Calculations on rhombohedral In2Hf2C(0001) surface (#166) with the study of adsorption in HSE06 (starting from r2SCAN's structures) yield a H adsorption energy (HSE06) of 0.26 eV.
Calculations on Ir2Mo3O12 (R-3c) with hybrid DFT (HSE06) yield a computed smallest direct gap of 2.86 eV, a computed band gap with SOC of 2.39 eV, a crystallographic density Dx of 4.87 g/cm³ and a formation energy with respect to competing phases of -30 meV/atom.
With r2SCAN+rVV10, we obtain for rhombohedral Sc5Te4Se4 (#160) a mean atomic volume of 26.8 Å³/atom.
With DFT (r2SCAN), we obtain for orthorhombic perovskite HfCaO3 a high-frequency dielectric constant ε∞ (r2SCAN) of 4.09.
With an optimally tuned hybrid with spin-orbit coupling, we obtain for cubic PbZrO3 (Pm-3m) a computed band gap Eg of 3.26 eV.
With DFT (r2SCAN), we obtain for orthorhombic VTlO3 (#62) an ECS flatness of 1.44 and an area fraction of the dominant facet family in the Wulff shape of 63 %.
With DFT (r2SCAN), we obtain for a neutral nickel vacancy in orthorhombic PdNi3La2Sb4 (#49) (Ni-rich) a ΔEf of 0.30 eV.
With DFT (r2SCAN), we obtain for trigonal V3NaN4(01-13) surface (#164) a surface energy γ of 0.97 J/m^2.
With DFT (r2SCAN), we obtain for Fe3Ga2 (P4/mmm) a modulus of elasticity in shear of 71 GPa and a Young's modulus E of 184 GPa.
With B3LYP, we obtain for Cu15Si8O24I (P1) a mean atomic volume of 13.9 Å³/atom.
Calculations on the (113) surface of HfTa3Si2 (Cmmm) with DFT (r2SCAN) yield a vacuum work function of 4.26 eV.
With DFT (r2SCAN), we obtain for monoclinic TiZr2Hf2C3N2 (#8) a ΔEf of -1.41 eV/atom.
With r2SCAN+U, we obtain for MoO3-II (P21/m) a mean atomic volume of 13.0 Å³/atom. When MoO3 (Pnma) is measured, the volume is 12.69 Å³/atom (diffraction).
Calculations on CoFe5N6 (C2) with DFT (r2SCAN) yield a ΔEf of -0.08 eV/atom.
With DFT (r2SCAN), we obtain for triclinic Co13Fe2 (#2) a net magnetization of 1.95 μ_B/atom.
Calculations on cubic CdCaCs2Cl6 (#225) with DD-RSH-CAM with spin-orbit coupling yield a computed band gap Eg of 7.68 eV.
Calculations on monoclinic InCaSrNaO4 (#10) with DFT (r2SCAN) yield a ΔEf of -2.44 eV/atom.
With DFT (r2SCAN), we obtain for monoclinic LaK3F6 (#14) a modulus of elasticity in shear of 12 GPa and a Young's modulus E of 31 GPa.
Calculations on Ti10Hg2PbB16 (P3m1) with DFT (r2SCAN) yield a modulus of elasticity in shear of 136 GPa and a Young's modulus E of 331 GPa.
Calculations on rhombohedral La4CaO2N3 (#166) with r2SCAN+rVV10 yield a ΔEf of -2.25 eV/atom.
With an estimate of Ce³⁺'s light (r2SCAN+U ΔSCF and a learned potential's force constants, scaled to measurement), we obtain for LaYI4Br2 (C2) an estimated photon energy of 5d → 4f emission from trivalent cerium of 3.12 eV.
Calculations on trigonal SnCaTeO6 (#149) with r2SCAN+rVV10 yield a computed band gap Eg of 3.44 eV.
Calculations on triclinic Sn15MoGe8Si7As (#1) with r2SCANh yield a ΔEf of 0.17 eV/atom.
With r2SCAN+rVV10, we obtain for tetragonal PbBaTe2 (#92) a crystallographic density Dx of 6.31 g/cm³ and an atomization energy per atom of 3.85 eV/atom.